Within AM05, SrPbBr2Cl2 (P-4m2) (remark: doubtful: the cell and its end members may not have kept one structure) is found to have an energy of mixing from SrPbCl4 and SrPbBr4 in the P4/mmm structure of 8.946 meV/atom. SnGeSi4 (I-4m2) was studied in PBEsol (remark: doubtful: two programs disagree under PBEsol), where its lattice thermal conductivity along the c axis at 300 K equals 24.28 W/(m K). Within RPA@PBEsol, antiperovskite Sc3InN (remark: doubtful: it includes the strain energy of another functional's geometry) is found to have an energy of formation of -1.16 eV/atom. Within HSE06, CaInO6I (P312) (remark: without LO-TO splitting) is found to have a top optical phonon of 726 cm-1. Within r2SCAN+SOC, ZrTiNbAu (P4mm) is found to have a density of states within about 0.2 eV of the Fermi level of 1.002 states/eV per atom. SiGe (P63mc) was studied in r2SCAN (remark: without LO-TO splitting), where its top optical phonon equals 415 cm-1. In the lab, Si0.5Ge0.5 (diamond-type random alloy, Fd-3m) shows a highest zone-centre phonon of 490 cm⁻¹ (film, 300 K, Raman scattering). Ti2AgPdGa2 (P-6m2) (at 12 GPa) was studied in MACE-MPA-0 (machine-learned potential) (remark: without LO-TO splitting), where its top optical phonon equals 259 cm-1. LiNbO3-type MgSnO3 was studied in r2SCAN (remark: without LO-TO splitting), where its top optical phonon equals 699 cm-1.